Calculations on WNbS3Se (space group No. 156) with PBE+D3(BJ) yield a volume of 18.6 Å³/atom. Calculations on a sheet of TaSe2 with GGA-PBE (remark: without LO-TO splitting) yield a top optical phonon of 253 cm-1. With optB88-vdW, we obtain for MoReTe4 (space group No. 8) (remark: without LO-TO splitting) a top optical phonon of 245 cm-1. In the lab, Bi2Se3 (tetradymite type, R-3m) shows a band gap of 0.28 eV. With GGA-PBE, we obtain for Bi2Se3 (space group No. 62) a calculated band gap of 0.90 eV. With GGA-PBEsol, we obtain for TiPdAl2 (space group Fm-3m) (at 4.5 GPa) a lattice constant a of 6.142 Å, a density of 5.968 g/cm³, a mean distance to the nearest neighbour of 2.660 Å and a mean distance from the Pd site to its 8 nearest neighbours of 2.660 Å. Calculations on Li2AuSn (space group No. 216) with GGA-PBEsol yield a density of states within about 0.2 eV of the Fermi level of 0.250 states/eV per atom and a mean Fermi velocity of 10.62 10⁵ m/s. With GGA-PBEsol, we obtain for Sr2ZrTiO6 (space group No. 25) a density of 5.182 g/cm³, a mean distance to the nearest neighbour of 2.079 Å, a lattice constant a of 4.014 Å, a lattice constant b of 7.955 Å, a lattice constant c of 4.117 Å and a mean distance from the Zr site to its 6 nearest neighbours of 2.056 Å. Calculations on SnPtS2Se2 (space group No. 6) (at 2 GPa) with LAK yield a calculated band gap of 0.37 eV. With GGA-PBE, we obtain for Hf6AlSiC4 (space group No. 187) a volume of 15.0 Å³/atom. Calculations on Ca2ZnMoO6 (space group I4/m) with HSE06@PBE yield a calculated band gap of 4.20 eV. Calculations on MoReS4 (space group No. 187) with rev-vdW-DF2 yield a density of 6.426 g/cm³, a mean distance to the nearest neighbour of 2.408 Å, a lattice constant a of 3.175 Å, a lattice constant c of 12.15 Å and a mean distance from the Mo site to its 6 nearest neighbours of 2.413 Å. Calculations on a free-standing 2D crystal of ordered AlSe0.5S0.5 (on the lattice of Ga2SeS) with DFT-LDA yield a hole mass (harmonic mean over directions) of 2.781 m_e. In the lab, unstrained NaNO3 (R-3c) shows a volume of 12.48 Å³/atom (293 K, diffraction). Calculations on nitratine (NaNO3) (space group R-3c) (-2.4% biaxial strain in the (0001) plane) with PET-OMAD-S (machine-learned potential) yield a volume of 12.2 Å³/atom. Calculations on ScAlO3 (space group No. 8) with rSCAN (remark: doubtful) yield a hole mass (harmonic mean over directions) of 1.632 m_e. With rev-vdW-DF2, we obtain for MoTeO6 (space group No. 31) (-1% biaxial strain in the (010) plane) a lattice constant a of 3.742 Å, a lattice constant b of 13.72 Å, a lattice constant c of 3.771 Å, a density of 5.482 g/cm³, a mean distance to the nearest neighbour of 1.840 Å and a shortest distance from Te to its first shell of neighbours of 1.833 Å. Calculations on ZrVSiGe (space group No. 25) with DFT-LDA yield a calculated band gap of 0.00 eV. With HSE06@PBE, we obtain for a free-standing 2D crystal of In8Te2Se5S (+1.5% uniaxial strain in its plane, at right angles to a shortest lattice vector) a calculated smallest direct gap of 2.130 eV. With rVV10, we obtain for InB3N4 (space group No. 187) an energy of formation of 0.83 eV/atom. With GGA-PBE, we obtain for WTiO4 (space group Cmmm) (+1.5% biaxial strain in the (001) plane, other dimensions held) a calculated band gap of 0.00 eV. Calculations on TaNbS3Se (space group No. 156) (+1.6% biaxial strain in the (0001) plane, other dimensions held) with PBE+D3(BJ) yield a mean distance to the nearest neighbour of 2.500 Å, a shortest distance from Ta to its first shell of neighbours of 2.468 Å and a longest distance from Ta to its first shell of neighbours of 2.609 Å. Calculations on ordered Ge0.9Si0.1 (space group No. 160) with GFN1-xTB (tight binding) yield an elastic constant C44 of 31.12 GPa, a Poisson's ratio (Hill average) of 0.286, a Vickers hardness (empirical estimate) of 5.217 GPa, a longitudinal speed of sound in a polycrystal of 4.959 km/s, a transverse speed of sound in a polycrystal of 2.714 km/s and an elastic Debye temperature of 311.8 K. With GGA-PBE, we obtain for CuHgSBr (space group No. 51) (+2% biaxial strain in the (100) plane) an energy relative to the unstrained cell of 2.334 meV/atom and a mean in-plane stress, positive in tension of 0.773 GPa. With PET-MAD-S 1.6 (machine-learned potential), we obtain for MgCdHgTe3 (space group P3m1) a shear modulus (Hill average) of 9.66 GPa, a Young's modulus (Hill average) of 26.67 GPa, an elastic constant C11 of 54.60 GPa, an elastic constant C12 of 30.27 GPa, an elastic constant C13 of 26.08 GPa and an elastic constant C33 of 60.83 GPa. As measured, GeO2 (P42/mnm) has a volume of 9.20 Å³/atom (diffraction). Calculations on GeO2 (space group P41212) with DFT-LDA yield a volume of 13.7 Å³/atom. With r2SCAN meta-GGA, we obtain for a sheet of Ti2Cl3Br3 (remark: doubtful) an electron affinity of 5.18 eV. Calculations on In (space group No. 220) with AM05 yield a density of states within about 0.2 eV of the Fermi level of 0.520 states/eV per atom. With GGA-PBE, we obtain for MgHfSi2O7 (space group C2) a density of 4.755 g/cm³, a mean distance to the nearest neighbour of 1.718 Å, a lattice constant a of 6.579 Å, a lattice constant b of 8.513 Å, a lattice constant c of 4.761 Å and a β of the conventional cell of 103.7 °. With r2SCAN meta-GGA, we obtain for Ta4GaTe4Se4 (space group No. 216) an energy of formation of -0.69 eV/atom. With GGA-PBE, we obtain for ordered Sn0.75Ge0.25 (space group No. 115) (-1.6% biaxial strain in the (001) plane) (remark: without LO-TO splitting) a top optical phonon of 203 cm-1. Calculations on Au3Zn3SnGe (space group No. 6) with GGA-PBE (remark: doubtful: it includes the strain energy of another functional's geometry) yield an energy of formation of -0.05 eV/atom. With AM05, we obtain for ordered Cs0.5Rb0.5 (space group No. 123) a density of states within about 0.2 eV of the Fermi level of 1.037 states/eV per atom and a mean Fermi velocity of 4.729 10⁵ m/s. In the lab, RuSi (Pm-3m) shows a density of 8.5 g/cm³ (β, B2) and a = 2.9 Å (α, CsCl type). With GGA-PBEsol, we obtain for B2 RuSi a density of 8.715 g/cm³, a mean distance to the nearest neighbour of 2.519 Å, a lattice constant a of 2.909 Å and a mean distance from the Ru site to its 8 nearest neighbours of 2.519 Å.